First-principles data

Q: What does PBEsol give for CNi₃ in P6₃22 ((101̄0) in-plane biaxial strain of +0.75%)?
A: The average volume per atom is 9.5 Å^3/atom.

Q: What does WC give for CuInIrZr in F4̄3m?
A: The formation enthalpy is -0.44 eV atom⁻¹.

Task: estimate the r2SCAN result for AlCdCuTe₃ in Cm.
Answer: Debye temperature from elastic wave velocities 212.2 K

Task: estimate the PBEsol result for LaO₆Rh₂ in P3̄1m ((101̄0) in-plane biaxial strain of -2.4%).
Answer: average volume per atom 12.9 Å^3/atom

Q: What does PBEsol give for ordered In₀.₂₅Al₀.₇₅P in Amm2 ((100) in-plane biaxial strain of +2%)?
A: The strain energy is 8.488 meV/atom and the half-trace of the in-plane stress tensor (compression negative) is 3.127 GPa.

Task: estimate the PBEsol result for ordered Cd₀.₈₇₅Zn₀.₁₂₅Se₀.₁₂₅Te₀.₈₇₅ in R3m.
Answer: average volume per atom 32.6 Å^3/atom

Task: estimate the PBEsol result for Li2SnGeS4 in Cm.
Answer: average volume per atom 20.6 Å^3/atom

Task: estimate the rev-vdW-DF2 result for Sb₄Se₃ in R3̄m ((0001) in-plane biaxial strain of -3%).
Answer: cell parameter a 4.041 Å, c lattice constant 41.07 Å, mass per unit volume 6.207 g/cm^3, mean nearest-neighbour distance 2.859 Å, d_min(Sb–first shell) 2.819 Å and maximum distance from Sb to its first-shell neighbors 2.994 Å

Q: What does PET-OMAD-S (machine-learned potential) give for C₃Sn₂Zr₅ in R3̄m (remark: without LO-TO splitting)?
A: The highest-frequency Γ mode without LO–TO splitting is 580 cm-1.

Task: estimate the HSE06 result for C₃Y₂ in I4̄3d.
Answer: computed energy gap 0.00 eV
In experiments on it, the band gap is 0 eV (a metal, no gap).

Q: What does rev-vdW-DF2 give for Co₂Ga₂S₅ in P6₃/mmc (using the Fe₂Ga₂S₅ cell parameters)?
A: The magnetic moment per atom is 0.16 μ_B/atom.

Task: estimate the PET-MAD-S 1.6+D3(BJ) (machine-learned potential) result for As₄S₃Se₂ in C2/c (ε_[100] = -3.6%, uniaxial).
Answer: strain energy 5.563 meV/atom and uniaxial stress (tension positive) -2.039 GPa